Simulation summary

When orthorhombic Sc2Se3 [Pnma] is calculated with r2SCAN+rVV10, the CBM effective mass is 0.55 m0.

We ran PBEsol on tetragonal Fe2PtAl3 [P4/mmm] (-1% axial strain in the [100] direction) and found that its volume is 12.3 Å3/atom.

We ran DSH on monoclinic BeP2 [P2_1/c] and found that its calculated VBM–CBM gap is 1.81 eV.

We ran PBEsol on YZrSbO6 [P312] and found that its volume is 13.2 Å3/atom.

We ran r2SCAN on monoclinic Al4N3P [Cm] and found that its cell length a is 12.06 Å, its lattice parameter b is 3.289 Å, its lattice parameter c is 5.699 Å, its density is 2.990 g/cm³, its average nearest-neighbor distance ⟨dNN⟩ is 1.956 Å and its β angle of the conventional unit cell is 117.3 °.

When tetragonal BaCrS2 [P4/nmm] (↑↓↑↓ spin order) is calculated with PBEsol, the net spin moment is 0.00 μ_B/atom.

We ran HSE06 on rhombohedral Li7TaO6 [R3] ((10-10)-plane biaxial strain: +1%, cell clamped out of plane) and found that its calculated direct band gap is 6.320 eV, its mh* (harmonic average over directions) is 1.164 m0, its total energy per atom referenced to zero strain is 1.139 meV atom⁻¹ and its average in-plane stress (tensile positive) is 2.423 GPa.

When cubic MgHf3N [Pm-3m] is calculated with PET-OMat-S (machine-learned potential), the B0 is 139 GPa.

When orthorhombic Sc2MnCuSi4 [Amm2] (biaxially strained by +2.4% in the (001) plane) is calculated with vdW-DF2, the N(E) within ~0.2 eV of EF is 0.477 states/eV per atom.

When tetragonal FeSbO4 [I4_1md] (spins antiparallel between neighbouring (001) planes) is calculated with r2SCAN, the volume is 11.0 Å3/atom.

When HfO2 [Pa-3] is calculated with MS2 (remark: doubtful), the mh* (harmonic average over directions) is 1.251 m0.

When tetragonal CaSi2 [P4_2/mnm] is calculated with PBEsol, the volume is 30.1 Å3/atom. In experiments on CaSi2 (P-3m1), the volume is 22.25 Å³/atom (diffraction).

We ran PET-OMAD-S+D3(BJ) (machine-learned potential) on hexagonal InSeBr [P6_3mc] and found that its wavenumber of the lowest-lying optical phonon at the Brillouin zone centre (negative if imaginary) is 25.93 cm⁻¹.

When orthorhombic Fe3Pt2PdNi6 [Pmm2] is calculated with PBEsol, the N(E) within ~0.4 eV of EF is 0.942 states/eV per atom, the spin polarisation of the electronic states near the Fermi level is -57.29 % and the largest local spin magnetic moment μ_spin is 3.077 Bohr magnetons.

We ran PBEsol on monoclinic MnGe2 [C2/m] and found that its N(E) within ~0.2 eV of EF is 0.591 states/eV per atom, its spin polarisation of the electronic states near the Fermi level is -17.69 % and its largest local spin magnetic moment μ_spin is 0.235 Bohr magnetons.

We ran PET-OMAD-S (machine-learned potential) on akimotoite (MgSiO3) [R-3] (-3% uniaxial strain along [1-100]) and found that its volume is 8.7 Å3/atom. Experimentally, unstrained MgSiO3 (R-3) has a volume of 8.75 Å³/atom (diffraction).

We ran r2SCAN+D3(BJ) on orthorhombic Al2P4N3As3 [Amm2] (lattice parameters set to Al2B4N3As3 values) and found that its N(E) within ~0.4 eV of EF is 0.267 states/eV per atom.

We ran PBEsol on orthorhombic Ba2ScNbO6 [Amm2] (biaxially strained by -3% in the (010) plane) and found that its calculated direct band gap is 1.064 eV.

When tetragonal TiPd2 [I4/mmm] is calculated with PBEsol, the N(E) within ~0.2 eV of EF is 0.703 states/eV per atom and the average Fermi velocity is 3.262 10⁵ m/s.

We ran LDA on Ge4SiC [P3m1] (-3% biaxial strain in the (0001) plane) and found that its N(E) within ~0.2 eV of EF is 0.197 states/eV per atom.

When K2BaPtO4 [I-4m2] (+1% biaxial strain in the (001) plane) is calculated with SevenNet-0 (machine-learned potential), the total energy per atom referenced to zero strain is 1.758 meV atom⁻¹ and the average in-plane stress (tensile positive) is 1.485 GPa.

We ran HSE06+D3(BJ) on triclinic C10H16O5 [P1] and found that its calculated VBM–CBM gap is 7.09 eV.

When hexagonal VSe2 [P6_3mc] (lattice parameters set to TaSe2 values) is calculated with r2SCAN+D3(BJ), the N(E) within ~0.4 eV of EF is 0.255 states/eV per atom, the spin polarisation of the electronic states near the Fermi level is 52.50 % and the largest local spin magnetic moment μ_spin is 1.162 Bohr magnetons.

We ran PBEsol on cubic perovskite AlBiO3 [Pm-3m] and found that its volume is 10.6 Å3/atom.